DFT results

Crystal & Space group & Functional & Volume [Å³ per atom] & lab value \\
\hline
Al1 Pd3 Sr3 & C2/m, No. 12 & r2SCAN meta-GGA & 25.8 & - \\
Ba1 K4 S8 V2 & Ibam, No. 72 & r2SCAN+rVV10 & 26.8 & volume = 27.10 Å³/atom (153 K, diffraction) \\
In2 Mo1 O8 U1 & Cmmm, No. 65 & r2SCAN+U & 13.0 & - \\
Ca4 Ge1 In3 & P4/mmm, No. 123 & r2SCAN meta-GGA & 27.1 & - \\
Se2 Si2 Y5 & Cmce, No. 64 & r2SCAN meta-GGA & 23.5 & - \\
Cd4 Po1 Se3 & Pmm2, No. 25 & r2SCAN+rVV10 & 30.5 & - \\
Cs1 H2 Pd1 Rb1 & R3m, No. 160 & r2SCAN+rVV10 & 29.8 & - \\
Ca1 O6 Pb2 Pt1 & Cmmm, No. 65 & r2SCAN meta-GGA & 14.1 & - \\